Calculations on Hf2N2S (P-3m1) with r2SCAN yield a N quadrupolar coupling constant CQ (absolute value) of 0.331 MHz, a position of the highest-frequency peak in the nitrogen NQR spectrum of 0.248 MHz, a sulfur electric field gradient (Vzz) of 2.65 ×10²¹ V/m², a (Vxx − Vyy)/Vzz at the S site of 0.00, a S quadrupolar coupling constant CQ (absolute value) of 4.45 MHz and a position of the highest-frequency peak in the sulfur NQR spectrum of 2.23 MHz.
Calculations on ZnGa2Te4 (P-42m) with r2SCAN+rVV10 yield a Ga quadrupolar coupling constant CQ (absolute value) of 1.32 MHz, a position of the highest-frequency peak in the gallium NQR spectrum of 0.663 MHz, a tellurium electric field gradient (Vzz) of -31.0 ×10²¹ V/m² and a (Vxx − Vyy)/Vzz at the Te site of 0.52.
Calculations on V3Ir4Al8 (Pm-3m) with r2SCAN yield an Al quadrupolar coupling constant CQ (absolute value) of 6.33 MHz and a position of the highest-frequency peak in the aluminum NQR spectrum of 1.90 MHz.
Calculations on CsMgAlF6 (Imma) with r2SCAN yield a Mg quadrupolar coupling constant CQ (absolute value) of 5.68 MHz, a position of the highest-frequency peak in the magnesium NQR spectrum of 1.70 MHz, an aluminum electric field gradient (Vzz) of 1.52 ×10²¹ V/m², a (Vxx − Vyy)/Vzz at the Al site of 0.04, an Al quadrupolar coupling constant CQ (absolute value) of 5.40 MHz and a position of the highest-frequency peak in the aluminum NQR spectrum of 1.62 MHz.
With r2SCAN, we obtain for SrBiTeO6 (P-31c) an O quadrupolar coupling constant CQ (absolute value) of 6.40 MHz and a position of the highest-frequency peak in the oxygen NQR spectrum of 1.75 MHz.
Calculations on C16H14Cl2CuN4S2 (P21/c) with r2SCAN+rVV10 yield a S quadrupolar coupling constant CQ (absolute value) of 35.4 MHz, a position of the highest-frequency peak in the sulfur NQR spectrum of 19.8 MHz, a chlorine electric field gradient (Vzz) of 13.9 ×10²¹ V/m², a (Vxx − Vyy)/Vzz at the Cl site of 0.29, a Cl quadrupolar coupling constant CQ (absolute value) of 27.4 MHz and a position of the highest-frequency peak in the chlorine NQR spectrum of 13.9 MHz.
With r2SCAN, we obtain for Sr2CaAlO4F (Fmmm) an Al quadrupolar coupling constant CQ (absolute value) of 5.93 MHz, a position of the highest-frequency peak in the aluminum NQR spectrum of 1.75 MHz, a fluorine electric field gradient (Vzz) of -1.47 ×10²¹ V/m² and a (Vxx − Vyy)/Vzz at the F site of 0.37.
Calculations on Nb2PtZn3 (P63/mmc) with r2SCAN yield a Zn quadrupolar coupling constant CQ (absolute value) of 8.95 MHz and a position of the highest-frequency peak in the zinc NQR spectrum of 2.50 MHz.
Calculations on C13H8CuN7S (P2_1/m) with r2SCAN+rVV10 yield a S quadrupolar coupling constant CQ (absolute value) of 36.1 MHz and a position of the highest-frequency peak in the sulfur NQR spectrum of 18.2 MHz.
Calculations on ScPdPtAg (Pmmm) with r2SCAN yield a Pd quadrupolar coupling constant CQ (absolute value) of 119 MHz, a position of the highest-frequency peak in the palladium NQR spectrum of 33.5 MHz, a silver electric field gradient (Vzz) of -6.12 ×10²¹ V/m² and a (Vxx − Vyy)/Vzz at the Ag site of 0.55.
With r2SCAN, we obtain for Ba2Ag4ZnGa3 (P-4m2) a Zn quadrupolar coupling constant CQ (absolute value) of 13.9 MHz and a position of the highest-frequency peak in the zinc NQR spectrum of 4.16 MHz.
Calculations on Ca2NiGa3 (P63/mmc) with r2SCAN yield a Ni quadrupolar coupling constant CQ (absolute value) of 6.69 MHz, a position of the highest-frequency peak in the nickel NQR spectrum of 3.35 MHz, a gallium electric field gradient (Vzz) of -6.40 ×10²¹ V/m², a (Vxx − Vyy)/Vzz at the Ga site of 0.27, a Ga quadrupolar coupling constant CQ (absolute value) of 26.4 MHz and a position of the highest-frequency peak in the gallium NQR spectrum of 13.4 MHz.
With r2SCAN, we obtain for tetragonal scheelite BiVO4 (I4_1/a) a V quadrupolar coupling constant CQ (absolute value) of 5.32 MHz, a position of the highest-frequency peak in the vanadium NQR spectrum of 1.14 MHz, an oxygen electric field gradient (Vzz) of -4.00 ×10²¹ V/m², a (Vxx − Vyy)/Vzz at the O site of 0.45, an O quadrupolar coupling constant CQ (absolute value) of 2.48 MHz and a position of the highest-frequency peak in the oxygen NQR spectrum of 0.716 MHz. Experiment gives BiVO4 (C2/c) a quadrupole coupling of 4.97 MHz (for V, for ⁵¹V, by solid-state nuclear magnetic resonance, on a polycrystal).
With r2SCAN+rVV10, we obtain for CsMnP2S7 (C2) a Mn quadrupolar coupling constant CQ (absolute value) of 18.7 MHz, a position of the highest-frequency peak in the manganese NQR spectrum of 5.58 MHz, a phosphorus electric field gradient (Vzz) of 3.29 ×10²¹ V/m² and a (Vxx − Vyy)/Vzz at the P site of 0.63.
With r2SCAN, we obtain for Na2CoAgH6 (P-3m1) a H quadrupolar coupling constant CQ (absolute value) of 0.065 MHz and a position of the highest-frequency peak in the hydrogen NQR spectrum of 0.051 MHz.
With r2SCAN, we obtain for LaCo2Ru (R3m) a Ru quadrupolar coupling constant CQ (absolute value) of 96.5 MHz and a position of the highest-frequency peak in the ruthenium NQR spectrum of 28.9 MHz.
With r2SCAN, we obtain for ScVB3 (Cmcm) a V quadrupolar coupling constant CQ (absolute value) of 5.95 MHz and a position of the highest-frequency peak in the vanadium NQR spectrum of 1.18 MHz.
Calculations on PdCr(NH3)4O4 (I41/amd) with r2SCAN+rVV10 yield an O quadrupolar coupling constant CQ (absolute value) of 1.93 MHz, a position of the highest-frequency peak in the oxygen NQR spectrum of 0.579 MHz, a nitrogen electric field gradient (Vzz) of -2.73 ×10²¹ V/m², a (Vxx − Vyy)/Vzz at the N site of 0.12, a N quadrupolar coupling constant CQ (absolute value) of 1.35 MHz and a position of the highest-frequency peak in the nitrogen NQR spectrum of 1.05 MHz.
Calculations on NaBiF4 (P4/mmm) with r2SCAN yield a Bi quadrupolar coupling constant CQ (absolute value) of 67.9 MHz, a position of the highest-frequency peak in the bismuth NQR spectrum of 11.3 MHz, a fluorine electric field gradient (Vzz) of 4.39 ×10²¹ V/m² and a (Vxx − Vyy)/Vzz at the F site of 0.75.
With r2SCAN, we obtain for Sc4SnC2Sb (P-6m2) a Sb quadrupolar coupling constant CQ (absolute value) of 459 MHz and a position of the highest-frequency peak in the antimony NQR spectrum of 138 MHz.
Calculations on Y3MgNi2 (P4/mmm) with r2SCAN yield a Ni quadrupolar coupling constant CQ (absolute value) of 1.87 MHz and a position of the highest-frequency peak in the nickel NQR spectrum of 0.934 MHz.
With r2SCAN+U, we obtain for Cs2RbNpBr6 (P2_1/c) a Rb quadrupolar coupling constant CQ (absolute value) of 2.76 MHz and a position of the highest-frequency peak in the rubidium NQR spectrum of 1.43 MHz.
Calculations on C14H12Cl2N2 (P2_1/c) with r2SCAN+rVV10 yield a Cl quadrupolar coupling constant CQ (absolute value) of 70.3 MHz and a position of the highest-frequency peak in the chlorine NQR spectrum of 35.3 MHz.
Calculations on CaCuMg30O32 (P4/mmm) with r2SCAN+U yield a Cu quadrupolar coupling constant CQ (absolute value) of 118 MHz and a position of the highest-frequency peak in the copper NQR spectrum of 59.1 MHz.